compound	symmetry	case	method	remark	atomic volume [A^3/atom]	experiment
CsPbSnI5 (cesium lead tin iodide)	Fmmm	-	DFT (LDA)	-	37.0	-
K4Li2AsP	Amm2	biaxially strained by +3% in the (001) plane	DFT (PBE)	-	31.0	-
MgSnO3	P4mm	-	DFT (LDA)	-	13.2	-
Sr2GaSbO6	I4/m	-	DFT (PBEsol)	-	12.2	-
Hg2SeTe	P3m1	-	Stillinger-Weber (force field)	-	30.8	-
yttrium orthoaluminate	R-3	-	DFT (PBE)	-	11.5	YAlO3 (P63/mmc): volume = 12.34 Å³/atom (diffraction)
STO	P4mm	-	LAK	-	12.3	SrTiO3 (Pm-3m): volume = 11.91 Å³/atom (diffraction)
TaNb3As2N2	Cm	-	MACE-MPA-0 (machine-learned potential)	doubtful: it relaxed to a cell whose proportions differ from the given one's by over 8%	14.4	-
Co2Ni2SiGe3	Pm	-	DFT (PBEsol)	-	12.6	-
SrHfCu2Sb4 (strontium hafnium copper antimonide)	P4mm	at p = 2 GPa	DFT (PBE)	-	22.8	-
Cs2AuInCl6 (cesium gold indium chloride)	Pmn2_1	at p = 8 GPa	PET-OMat-S (machine-learned potential)	-	24.6	-
TaSbO5	Cmmm	-	DFT (PBEsol)	-	18.8	-
In3AlP4 (indium aluminum phosphide)	Amm2	under uniaxial strain of -1% in the [010] direction	PET-MAD-S 1.6 (machine-learned potential)	-	24.2	-
Si2CGe	P-4m2	-1% uniaxial strain along [110]	DFT (r2SCAN)	-	15.0	-
GaAlSb2 (gallium aluminum antimonide)	P3m1	at p = 20 GPa	DFT (LDA)	-	22.7	-
Ti2NbN3	I4/mmm	+1.5% biaxial strain in the (001) plane	DFT (PBEsol)	-	10.0	-
Mo2TaNbO8 (molybdenum tantalum niobium oxide)	Cmm2	biaxially strained by -4.5% in the (001) plane	DFT (LDA)	-	10.8	-
InGaAlN3 (indium gallium aluminum nitride)	P3m1	under uniaxial strain of +3.6% in the [11-20] direction	SevenNet-l3i5 (machine-learned potential)	-	12.9	-
W-Ir-Pt compound W2IrPt	Pmm2	biaxially strained by -1.5% in the (100) plane	DFT (r2SCAN)	-	14.8	-
fcc thallium	-	-	DFT (LDA)	-	27.6	Tl (P63/mmc): volume = 28.04 Å³/atom (5 K, diffraction)
MnCoC2O6	R-3	biaxially strained by -1.5% in the (0001) plane	DFT (PBE)	-	9.9	-
WCu	P4/nmm	-1.6% biaxial strain in the (100) plane	PET-MAD-S 1.6 (machine-learned potential)	-	13.9	-
hexagonal gallium(II) sulfide	-	-	PET-MAD-S 1.6+D3(BJ) (machine-learned potential)	-	21.4	volume = 21.57 Å³/atom (diffraction)
α-silicon nitride	-	-	DFT (PBEsol)	-	10.6	volume = 10.49 Å³/atom (diffraction)